First-principles data

Q: What does HSE06 give for the (11-20) surface of CuPt-ordered InGaAs2 [R3m] (6.2 Å film)?
A: The calculated band gap is 0.93 eV.
Experimentally, Ga0.5In0.5As (alloy, F-43m) has a band gap of 0.72 eV (polycrystal, 300 K, direct, n = 5e16 to 2.5e18 cm-3, photoconductivity).

Q: What does revTPSS give for WMoS2Se2 [Pm]?
A: The calculated band gap is 0.93 eV.
As measured, WMoS2Se2 (alloy, P63/mmc) has an optical gap of 1.74 eV (nanostructure, UV-Vis absorbance).

Q: What does HSE06@PBE give for Sn4Ge2HfSiO16 [Fmmm, #69]?
A: The calculated band gap is 3.23 eV.

Q: What does PBEsol give for the NiPtGeSi (100) surface [Pmn21, #31] (5.3 Å thick film)?
A: The calculated band gap is 0.00 eV.